Calculated properties

Crystal; Space group; System; experimental value; Functional; Remark; Average volume per atom [Å^3/atom]
Cd2K2STe2; #12; -; -; PET-OMAD-S (machine-learned potential); -; 32.5
In3N7Sc4; #160; -; -; PET-OMat-S+D3(BJ) (machine-learned potential); -; 11.9
NiCuC4N4; Cmcm; -; -; r2SCAN+D3(BJ); -; 14.6
ZnHg4Se4Te; I-4m2; -; -; r2SCAN; -; 29.2
Ca2MgN2; #9; -; -; LDA; -; 15.6
AuPS2; #8; uniaxial strain ∥ [001]: +0.8%; -; HSE06+D3; -; 22.1
CaMgAu2Al; F222; -; -; r2SCAN; -; 21.2
MoP; P63/mmc; -; MoP (P-6m2): volume 14.35 Å³/atom (diffraction); MS2; -; 14.4
MoW5; #123; -; -; r2SCAN+SOC; -; 15.9
Pt3SeTe5; #146; -; -; r2SCAN+D3(BJ); -; 24.2
ordered Ta0.5Nb0.5As; #44; -; -; optPBE-vdW; -; 17.9
O2Se; #26; uniaxial strain ∥ [010]: +1%; unstrained O2Se (P42/mbc): volume 14.65 Å³/atom (173 K, diffraction); rVV10; doubtful: it relaxed to a cell whose proportions differ from the given one's by over 8%; 14.7
SrMgSb; I4/mmm; -; -; SCAN; -; 29.5
Ge2HfNi2Pd; #99; -; -; LDA; -; 14.0
OsB; I41md; -; -; BEEF-vdW; -; 10.5
In2Al3As3P2; Imm2; at 8 GPa; -; r2SCAN; -; 21.9
ordered In0.75Ga0.25Se; #160; uniaxial strain ∥ [11-20]: -0.8%; -; rVV10; -; 29.3
TaPtAl; Imma; -; -; r2SCAN; -; 15.5
MgCd2Zn3Te6; P3m1; -; -; HSE06; -; 31.9
Au2BaTe4Ti; #23; -; -; PBEsol; -; 31.3
CoPd; P4/mmm; -; -; r2SCAN+rVV10; -; 13.0
Co2Si3W; #115; -; -; r2SCAN; -; 13.4
AgAl3Ti2; #10; -; -; EAM (force field); doubtful: it relaxed to a cell whose proportions differ from the given one's by over 8%; 17.4
BiF6K2; #164; -; -; SevenNet-0 (machine-learned potential); -; 17.8
AgBrCO; #31; -; -; PET-OMAD-S+D3(BJ) (machine-learned potential); -; 20.6
BiLi2Rb; #225; -; -; r2SCAN+D3(BJ); -; 26.0
AgBaLaS3; #63; -; -; PBEsol; -; 25.1
SrCaF4; I41/amd; -; -; PET-MAD-S 1.6+D3(BJ) (machine-learned potential); -; 14.7
NiY2Zn; #123; -; -; r2SCAN; -; 20.8
RaSr2Se3; P-3m1; -; -; PBEsol; doubtful: it relaxed to a cell whose proportions differ from the given one's by over 8%; 32.5
HfIn2O5; #63; -; -; r2SCAN+D3(BJ)-ATM; -; 14.2
Ba3In4O9; #155; -; -; r2SCAN; -; 15.4